When Mo$_3$Ru$_3$Co$_2$ in Pmm2, No. 25 is calculated with MACE-MPA-0 (machine-learned potential), the V/N is 13.9 A^3/atom.
When unstrained Hf3N4 (I-43d) is measured, the volume is 10.75 Å³/atom (diffraction). We ran PET-MAD-S 1.6 (machine-learned potential) on cubic hafnium(IV) nitride in I-43d, No. 220 (-1.5% biaxial strain in the (110) plane) and found that its V/N is 10.7 A^3/atom.
When Zr$_3$W$_3$C$_5$ in Cm, No. 8 (-1% biaxial strain in the (001) plane) is calculated with PET-MAD-S 1.6 (machine-learned potential), the V/N is 12.4 A^3/atom.
When Ba$_2$Sr$_2$PbGeS$_8$ in Pm, No. 6 is calculated with r²SCAN, the V/N is 28.2 A^3/atom.
We ran HSE06+D3 on AsCl$_3$ (arsenic(III) chloride) in R-3, No. 148 and found that its V/N is 34.4 A^3/atom.
Measurements on ZnS (P63mc) find a volume of 19.81 Å³/atom (diffraction). When rock-salt zinc sulphide in Fm-3m, No. 225 is calculated with GGA-PBEsol, the V/N is 15.8 A^3/atom.
When GeBiSbTe4 in Cm, No. 8 is calculated with rev-vdW-DF2, the V/N is 32.5 A^3/atom.
When PtCuF$_4$ in Immm, No. 71 (+3% uniaxial strain along [100]) is calculated with r²SCAN, the V/N is 13.4 A^3/atom.
When PdCu8 in I4/mmm (+1.2% uniaxial strain along [001]) is calculated with GGA-PBEsol, the V/N is 11.8 A^3/atom.
Measurements on MnTe2 (Pa-3) find a volume of 27.89 Å³/atom (diffraction). When 1T-manganese ditelluride in P-3m1, No. 164 is calculated with LDA, the V/N is 22.3 A^3/atom.
We ran GGA-PBEsol on La$_3$RhAl$_3$Sn$_2$ in P-62m, No. 189 and found that its V/N is 23.9 A^3/atom.
When MgSnO2 in Imma is calculated with r²SCAN+D3(BJ)-ATM, the V/N is 16.4 A^3/atom.